{"formula": "Sr₄V₂O₄(Se₂O₅)(SeO₃)₄", "sg": "Fdd2, orthorhombic", "xc": "r2SCANh", "unit cell dimension a [Å]": 12.123, "length of lattice vector b [Å]": 25.329, "lattice constant c [Å]": 12.870, "expt.": "a = 12.158, b = 25.161 Å (single crystal, 296 K, single-crystal X-ray diffraction, on the paper's own axes)"}
{"formula": "K3Cr2P3S12", "sg": "P21/c", "case": "on the r2SCAN+rVV10 structure", "xc": "HLE17", "calculated band gap Eg [eV]": 1.9}
{"formula": "BaMn2P2", "sg": "I4/mmm", "xc": "HSEsol", "atomic volume [A^3/atom]": 21, "expt.": "volume = 21.29 Å³/atom (diffraction)"}
{"formula": "magnesium gallium sulfide (MgGa₂S₄)", "sg": "C2/c, monoclinic", "xc": "GGA-PBEsol", "E_form [eV per atom]": -0.9}
{"formula": "Rb₄Ge(P₂S₆)₂", "sg": "C2/c, monoclinic", "case": "based on the r²SCAN-rVV10 crystal structure", "xc": "G0W0 from PBE", "calculated direct band gap [eV]": 3.82}
{"formula": "calcite-type gallium orthoborate", "xc": "r2SCANh", "atomic volume [A^3/atom]": 8, "expt.": "volume = 8.53 Å³/atom (100 K, diffraction)"}
{"formula": "CsCl-type rhodium aluminide", "xc": "GGA-PBEsol", "unit cell dimension a [Å]": 2.972, "expt.": "a = 2.99 Å (CsCl type)"}
{"formula": "CsAg₅Te₃", "sg": "P4₂/mnm, tetragonal", "xc": "vdW-DF-cx", "atomic volume [A^3/atom]": 26, "expt.": "volume = 27.51 Å³/atom (diffraction)"}
{"formula": "thio-LISICON Li₄GeS₄", "xc": "BLYP", "atomic volume [A^3/atom]": 20, "expt.": "volume = 18.59 Å³/atom (diffraction)"}
{"formula": "columbite-(Mn) (manganese(II) niobate)", "xc": "BLYP", "remark": "of the electrons alone, at long wavelengths", "index of refraction": 2.59, "birefringence Δn": 0.152}
{"formula": "strontium digermanide (SrGe₂)", "sg": "P3̄m1, trigonal", "xc": "HSEsol", "atomic volume [A^3/atom]": 25, "expt.": "volume = 25.11 Å³/atom (diffraction)"}
{"formula": "Sr₂ZnSn₂OS₆", "sg": "P4̄2₁m, tetragonal", "xc": "r2SCAN+rVV10", "atomic volume [A^3/atom]": 25}
{"formula": "NaGe3P3", "sg": "Pmc21", "xc": "SCAN", "E_form [eV per atom]": -0.2}
{"formula": "YSAG (yttrium scandium aluminium garnet)", "xc": "B3LYP", "E_form [eV per atom]": -3.8}
{"formula": "RbBO2", "sg": "R-3c", "xc": "vdW-DF3-opt2", "E_form [eV per atom]": -2.4, "expt.": "formation enthalpy = -2.516 eV/atom (298 K)"}
{"formula": "GGG (Gd₃Ga₅O₁₂)", "sg": "Ia3̄d, cubic", "xc": "vdW-DF-cx", "c33 [GPa]": 267, "c44 [GPa]": 82.5, "c66 [GPa]": 82.5, "expt.": "C44 = 90.4 GPa (garnet)"}